Calculated properties

With r2SCAN+rVV10, we obtain for Cd3Te2Se (#44) a mass per unit volume of 5.73 g cm⁻³, an E_hull (compound itself excluded from the hull) of 8 meV/atom and a cohesive energy of 2.53 eV per atom.

Calculations on the (001) surface of Sc2Mo (P4/nmm) with RPBE yield a CO adsorption energy using the revised PBE functional of Hammer, Hansen and Nørskov of -3.28 eV.

Calculations on the (150) surface of Ti2PtN (Cmcm) with r2SCAN meta-GGA yield a surface energy σ of 1.84 J/m².

When BaZr(BO3)2 (R3c) is measured, the volume is 13.07 Å³/atom (diffraction). With r2SCAN meta-GGA, we obtain for BaZr(BO3)2 (#167) an atomic volume of 13.2 A^3/atom.

Calculations on Mg6SeS5 (#12) with r2SCAN+rVV10 yield a mass per unit volume of 2.99 g cm⁻³, an E_hull (compound itself excluded from the hull) of 7 meV/atom and a cohesive energy of 4.06 eV per atom.

Experimentally, ErMn2O5 (phase not stated) has an ordered moment of 6.9 μB (for Er, 1.5 K, sinusoidal order, neutron diffraction). Calculations on ErMn2O5 (#55) with HSE06 hybrid DFT (remark: 4f moments left out) yield a max. atomic moment of 3.25 Bohr magnetons, a saturation magnetisation μ_0M_s of 0.00 T and an energy by which FM order is favored over the best competing order of -16 meV per magnetic atom.

With HSE06 hybrid DFT, we obtain for HfGeO4 (#88) a computed bandgap energy of 6.21 eV.

Calculations on Y2ScCu4Ge4 (#71) with r2SCAN meta-GGA yield an average formation energy E_f for a vacancy set of 1.65 eV.